Calculated properties

rutile TiO2 [P42/mnm] by DFT-HSE06 -> density 4.284 g/cm³, mean distance to the nearest neighbour 1.941 Å, lattice constant a 4.584 Å, lattice constant c 2.946 Å, mean distance from Ti to its 6 nearest neighbours 1.953 Å; vs experimental value: density = 4.24 g/cm³ (rutile, specific gravity), a = 4.59, c = 2.96 Å (powder, X-ray diffraction)
YGe2 [I41/amd] by DFT-r2SCAN -> density 5.991 g/cm³, mean distance to the nearest neighbour 2.703 Å, lattice constant a 3.968 Å, lattice constant c 16.48 Å, mean distance from Ge to its 3 nearest neighbours 2.535 Å; vs experimental value: a = 4.064, c = 13.669 Å (ThSi2 type, powder X-ray diffraction)
Ga4ScHf [Pmma], (2+2) SL by DFT-r2SCAN -> density 8.080 g/cm³, mean distance from Sc to its 14 nearest neighbours 3.015 Å, mean distance from Hf to its 14 nearest neighbours 3.004 Å
Hf4ZnSn [P4/mmm], 1 + 1 superlattice by DFT-r2SCAN -> density 11.90 g/cm³, mean distance to the nearest neighbour 2.996 Å, lattice constant a 3.201 Å, lattice constant c 12.22 Å, mean distance from Sn to its 14 nearest neighbours 3.359 Å, mean distance from Zn to its 14 nearest neighbours 3.106 Å